[AM05] MoRuNiAl (P4mm): cell volume per atom = 13.0 A^3/atom
[r²SCAN] AlB2-type TiB2 (P6/mmm), +2.4% uniaxial strain along [1-100]: cell volume per atom = 8.7 A^3/atom [observed: unstrained TiB2 (P6/mmm): volume 8.55 Å³/atom (diffraction)]
[PBEsol] tetragonal Sr2SeS (P4/mmm): cell volume per atom = 28.3 A^3/atom
[LDA] L12 LuPt3 (Pm-3m): cell volume per atom = 15.9 A^3/atom [observed: volume 16.33 Å³/atom (diffraction)]
[r²SCAN] tetragonal Mo3W (P4/mmm): cell volume per atom = 15.7 A^3/atom
[PBE] trigonal ZrSiC2 (P3m1), under biaxial strain of -1.5% in the (0001) plane: cell volume per atom = 13.2 A^3/atom
[PBE] rock-salt LiBr (Fm-3m): cell volume per atom = 20.9 A^3/atom [observed: volume 20.81 Å³/atom (diffraction)]
[LDA] tetragonal Y2PS (P4/mmm): cell volume per atom = 20.6 A^3/atom
[PBEsol] rock-salt ZrN, +0.5% [110] uniaxial strain: cell volume per atom = 11.8 A^3/atom [observed: unstrained ZrN (Fm-3m): volume 11.99 Å³/atom (diffraction)]
[PBE] rock-salt CsBr (Fm-3m): cell volume per atom = 50.3 A^3/atom
[PET-OMAD-S (machine-learned potential)] wurtzite MgS: cell volume per atom = 22.5 A^3/atom [observed: MgS (Fm-3m): volume 17.61 Å³/atom (diffraction)]
[LDA] Heusler AlCu2Zr (Fm-3m): cell volume per atom = 14.3 A^3/atom